Computed values

TaVC₂ [R3m] was studied in PBEsol, where its density equals 8.568 g/cm³, its mean distance to the nearest neighbour equals 1.973 Å, its lattice constant a equals 3.278 Å, its lattice constant c equals 15.99 Å and its mean distance from the V site to its 4 nearest neighbours equals 1.951 Å. Within PBEsol, SrSi₂ [P6/mmm] is found to have an energy of formation of -0.4 eV/atom. In experiments on SrSi2 (I41/amd), the formation enthalpy is -120.9 kJ/mol (298 K, Knudsen effusion mass spectrometry and weight loss). NbGe3 [I4/mmm] was studied in WC, where its energy of formation equals 0.1 eV/atom. Within revPBE, Ba₂N [R3̄m] (biaxial ε∥ = -2.4%, (0001) plane) is found to have a density of states within about 0.2 eV of the Fermi level of 0.631 states/eV per atom and a mean Fermi velocity of 2.814 10⁵ m/s. rock-salt MgS [Fm3̄m] was studied in RPBE, where its calculated band gap equals 2.9 eV. Within HSE06@PBE, perovskite KMgH₃ is found to have a calculated smallest direct gap of 5.942 eV. Within PBE+D3, GaAl₃As₄ [I4̄2m] is found to have a calculated band gap of 1.4 eV. As measured, Ga0.25Al0.75As (alloy, F-43m) has a band gap of 2.0 eV (300 K, indirect, Schottky barrier photoresponse). Within PBEsol, fluorite CdF2 [Fm-3m] (at 10 GPa) is found to have an elastic constant C44 of 28.95 GPa, a Poisson's ratio (Hill average) of 0.388, a longitudinal speed of sound in a polycrystal of 5.502 km/s, a transverse speed of sound in a polycrystal of 2.356 km/s and an elastic Debye temperature of 344.9 K. Experimentally, CdF2 (fluorite, Fm-3m) at ambient pressure has a C44 of 21.75 GPa (single crystal, 300 K, ultrasonic), a Poisson's ratio of 0.358 (295 K, Hill average of single-crystal constants, ultrasonic pulse), a longitudinal speed of sound of 4.838 km/s (295 K, Hill average of single-crystal constants, ultrasonic pulse), a transverse speed of sound of 2.274 km/s (295 K, Hill average of single-crystal constants, ultrasonic pulse) and a Debye temperature of 322.7 K (295 K, from elastic constants, Hill average of single-crystal constants, ultrasonic pulse). BeTe [F4̄3m] was studied in PET-OMAD-S+D3(BJ) (machine-learned potential), where its mean lattice thermal conductivity at 300 K equals 99.99 W/(m K) and its mean lattice thermal conductivity at 300 K with a single isotope of each element equals 180.0 W/(m K). bct In (+2% axial strain in the [100] direction) was studied in r2SCAN, where its volume equals 26 Å³/atom. When unstrained In (I4/mmm) is measured, the volume is 26.02 Å³/atom (diffraction). Within PBEsol, GaAs (biaxial ε∥ = +3%, (001) plane) is found to have a density of 5.126 g/cm³, a mean distance to the nearest neighbour of 2.480 Å, a shortest distance from As to its first shell of neighbours of 2.480 Å, a longest distance from As to its first shell of neighbours of 2.480 Å and a strain normal to the (001) plane of -2.778 %. As measured, unstrained GaAs (F-43m) has a density of 5.32 g/cm³ (semi-insulating). Nb₂BAs [P6₃/mmc] (keeping the Nb₂CAs lattice) was studied in revPBE, where its density of states within about 0.2 eV of the Fermi level equals 0.281 states/eV per atom. TiTaGe₂ [R3̄m] was studied in PBE, where its bulk modulus equals 129 GPa. B2 ZrRu [Pm-3m] was studied in PBEsol, where its volume equals 17 Å³/atom. As measured, it has a volume of 17.16 Å³/atom (diffraction). wurtzite BeO (pressure: 6 GPa) was studied in PET-OMAD-S (machine-learned potential), where its elastic constant C44 equals 126.2 GPa, its Poisson's ratio (Hill average) equals 0.238, its longitudinal speed of sound in a polycrystal equals 11.86 km/s, its transverse speed of sound in a polycrystal equals 6.954 km/s and its elastic Debye temperature equals 1218 K. Experimentally, BeO (P63mc) at ambient pressure has a Poisson's ratio of 0.26 (ceramic), a longitudinal speed of sound of 11.5 km/s (density 2.84 g/cm3, not fully dense), a transverse speed of sound of 7.41 km/s (298 K) and a Debye temperature of 1173 K (approximate). Experimentally, BeO (wurtzite, P63mc) at ambient pressure has a C44 of 147.7 GPa (single crystal, 298 K, adiabatic). beta1-Cu3Al [Fm-3m] (at 10 GPa) was studied in r2SCAN, where its lattice constant a equals 5.671 Å, its density equals 7.925 g/cm³, its mean distance to the nearest neighbour equals 2.456 Å, its shortest distance from Al to its first shell of neighbours equals 2.456 Å, its longest distance from Al to its first shell of neighbours equals 2.456 Å and its change in volume equals -5.617 %. Experimentally, Cu3Al (Fe3Al type (D0_3), Fm-3m) at ambient pressure has a = 5.832 Å. Within HSE06@PBE, Lu2Si2O7 [C2/m] is found to have a calculated band gap of 6.6 eV. In experiments on it, the optical gap is 7.15 eV (10 K, exciton peak in synchrotron VUV luminescence excitation). Sr₂ZnN₂ [I4/mmm] (pressure: 5 GPa) was studied in PET-OMat-S (machine-learned potential), where its volume equals 18 Å³/atom. When Sr2ZnN2 (I4/mmm) at ambient pressure is measured, the volume is 19.24 Å³/atom (diffraction). α-quartz BeF₂ [P3₁21] was studied in GW (G₀W₀@PBEsol), where its calculated smallest direct gap equals 13.32 eV. B2 GaRu was studied in PET-OMAD-S (machine-learned potential), where its volume equals 13 Å³/atom. When it is measured, the volume is 13.64 Å³/atom (diffraction). Within PBEsol, rock-salt SnSb is found to have a lattice constant a of 6.087 Å, a density of 7.082 g/cm³, a mean distance to the nearest neighbour of 3.043 Å and a mean distance from Sb to its 6 nearest neighbours of 3.043 Å. When it is measured, a = 6.13 Å (NaCl type) and the density is 6.94 g/cm³ (B1). Within LDA, NaCl-type CaS (pressure: 4 GPa) is found to have a volume of 21 Å³/atom. In the lab, CaS (Fm-3m) at ambient pressure shows a volume of 23.03 Å³/atom (diffraction). Within PET-OMAD-S (machine-learned potential), TiWN₂ [P6̄m2] is found to have an elastic constant C44 of 192.1 GPa, a Poisson's ratio (Hill average) of 0.221, a longitudinal speed of sound in a polycrystal of 7.242 km/s, a transverse speed of sound in a polycrystal of 4.333 km/s and an elastic Debye temperature of 668.2 K. Zr₂TiC₃ [I4/mmm] was studied in PBEsol (remark: without LO-TO splitting), where its top optical phonon equals 688 cm-1.